DFT results

Task: estimate the PET-OMat-S (machine-learned potential) result for Ge5Si (space group P3m1, trigonal) (remark: without LO-TO splitting).
Answer: top optical phonon 379 cm⁻¹

Task: estimate the PBEsol result for TiScN2 (space group P4/mmm, tetragonal) (remark: without LO-TO splitting).
Answer: top optical phonon 606 cm⁻¹

Task: estimate the PBEsol result for NaI (space group Fm-3m) (remark: doubtful; without LO-TO splitting).
Answer: top optical phonon 127 cm⁻¹
When NaI (Fm-3m) is measured, the highest zone-centre phonon is 115 cm⁻¹ (film, far-infrared transmission).

Q: What does PET-MAD-S 1.6+D3(BJ) (machine-learned potential) give for InScN2 (space group R-3m, rhombohedral) (+2.4% uniaxial strain along [1-100], other dimensions held) (remark: without LO-TO splitting)?
A: The top optical phonon is 597 cm⁻¹.

Q: What does r2SCAN give for GeSi3O8 (space group Immm, orthorhombic) (-1.5% biaxial strain in the (010) plane) (remark: without LO-TO splitting)?
A: The top optical phonon is 978 cm⁻¹.

Q: What does PBE give for WIn2O6 (space group P42/mnm, tetragonal) (+1% biaxial strain in the (001) plane) (remark: without LO-TO splitting)?
A: The top optical phonon is 787 cm⁻¹.

Task: estimate the SevenNet-l3i5 (machine-learned potential) result for WSnO5 (space group I4mm, tetragonal) (remark: without LO-TO splitting).
Answer: top optical phonon 964 cm⁻¹

Task: estimate the CHGNet 0.3.0+D3(BJ) (machine-learned potential) result for NiBr2 (space group R-3m, rhombohedral) (+2.4% biaxial strain in the (0001) plane, other dimensions held) (remark: without LO-TO splitting).
Answer: top optical phonon 136 cm⁻¹

Task: estimate the MACE-MPA-0+D3(BJ) (machine-learned potential) result for WMoSe2Te2 (space group P3m1) (-0.8% uniaxial strain along [1-100]) (remark: without LO-TO splitting).
Answer: top optical phonon 311 cm⁻¹

Q: What does r2SCAN give for wurtzite BeO (space group P63mc) (+2.4% biaxial strain in the (10-10) plane) (remark: without LO-TO splitting)?
A: The top optical phonon is 868 cm⁻¹.
In the lab, unstrained BeO (bromellite, P63mc) shows a highest zone-centre phonon of 1097 cm⁻¹ (Raman).

Q: What does LDA give for RuGa2 (space group P4/mmm, tetragonal) (remark: without LO-TO splitting)?
A: The top optical phonon is 287 cm⁻¹.

Q: What does CHGNet 0.3.0 (machine-learned potential) give for Mn2HfSr3O9 (space group P4/mmm, tetragonal) (remark: not the ground state; without LO-TO splitting)?
A: The top optical phonon is 679 cm⁻¹.

Task: estimate the r2SCAN+rVV10 result for HfSiTe (space group P4/nmm, tetragonal) (remark: without LO-TO splitting).
Answer: top optical phonon 331 cm⁻¹

Task: estimate the PBEsol result for fluorite-type LuH2 (space group Fm-3m) (-1% biaxial strain in the (001) plane) (remark: without LO-TO splitting).
Answer: top optical phonon 1220 cm⁻¹
Measurements on unstrained LuH2 (Fm-3m) find a highest zone-centre phonon of 1200 cm⁻¹ (powder, Raman spectroscopy).

Task: estimate the PBE result for NiCoSi4 (space group P4/mmm, tetragonal) (+1% uniaxial strain along [001]) (remark: without LO-TO splitting).
Answer: top optical phonon 399 cm⁻¹

Task: estimate the PBEsol result for MoW2Si6 (space group C222, orthorhombic) (remark: without LO-TO splitting).
Answer: top optical phonon 421 cm⁻¹

Task: estimate the SevenNet-l3i5 (machine-learned potential) result for Ba2PbSnSe6 (space group P4/mmm) (remark: without LO-TO splitting).
Answer: top optical phonon 212 cm⁻¹

Q: What does PET-OMAD-S (machine-learned potential) give for Ge3C (space group P3m1, trigonal) (remark: without LO-TO splitting)?
A: The top optical phonon is 650 cm⁻¹.

Q: What does PBEsol give for WC-type MoN (space group P-6m2, hexagonal) (-3% biaxial strain in the (10-10) plane, other dimensions held) (remark: without LO-TO splitting)?
A: The top optical phonon is 593 cm⁻¹.

Task: estimate the PET-OMat-S (machine-learned potential) result for an atomically thin sheet of CdSnSSe (remark: without LO-TO splitting).
Answer: top optical phonon 265 cm⁻¹

Q: What does PBEsol give for ZnMg5O6 (space group Cmmm, orthorhombic) (-0.5% biaxial strain in the (001) plane) (remark: without LO-TO splitting)?
A: The top optical phonon is 568 cm⁻¹.

Q: What does PBE give for LiPdGa2 (space group Fm-3m) (remark: without LO-TO splitting)?
A: The top optical phonon is 340 cm⁻¹.

Task: estimate the PET-OMat-S (machine-learned potential) result for TiZrHf2N4 (space group Cm, monoclinic) (remark: without LO-TO splitting).
Answer: top optical phonon 560 cm⁻¹

Task: estimate the PET-OMAD-S (machine-learned potential) result for Mg4CdS5 (space group R3m, rhombohedral) (remark: without LO-TO splitting).
Answer: top optical phonon 397 cm⁻¹

Q: What does revPBE give for WTi (space group Cmmm, orthorhombic) (+2% biaxial strain in the (001) plane) (remark: without LO-TO splitting)?
A: The top optical phonon is 229 cm⁻¹.

Q: What does CHGNet 0.3.0 (machine-learned potential) give for Al2AsSb (space group R3m) (+2% biaxial strain in the (11-20) plane) (remark: without LO-TO splitting)?
A: The top optical phonon is 279 cm⁻¹.

Q: What does PBEsol give for MgTaO3 (space group Pm-3m) (remark: without LO-TO splitting)?
A: The top optical phonon is 654 cm⁻¹.

Q: What does SevenNet-0+D3(BJ) (machine-learned potential) give for BC2N (space group Pmm2) (-1.5% biaxial strain in the (100) plane) (remark: without LO-TO splitting)?
A: The top optical phonon is 1158 cm⁻¹.

Q: What does MACE-MPA-0 (machine-learned potential) give for NbTi2O6 (space group C222) (remark: without LO-TO splitting)?
A: The top optical phonon is 725 cm⁻¹.

Task: estimate the PBE result for WZrC2 (space group P-6m2, hexagonal) (remark: without LO-TO splitting).
Answer: top optical phonon 726 cm⁻¹

Q: What does PBEsol give for TaK3O8 (space group I-42m, tetragonal) (-0.75% biaxial strain in the (001) plane) (remark: without LO-TO splitting)?
A: The top optical phonon is 901 cm⁻¹.
In experiments on unstrained TaK3O8 (I-42m), the highest zone-centre phonon is 833 cm⁻¹ (powder, room-temperature Raman).

Q: What does rigid-ion Morse (force field) give for ZnMgO2 (space group R-3m, rhombohedral) (+2% uniaxial strain along [1-100], other dimensions held) (remark: without LO-TO splitting)?
A: The top optical phonon is 689 cm⁻¹.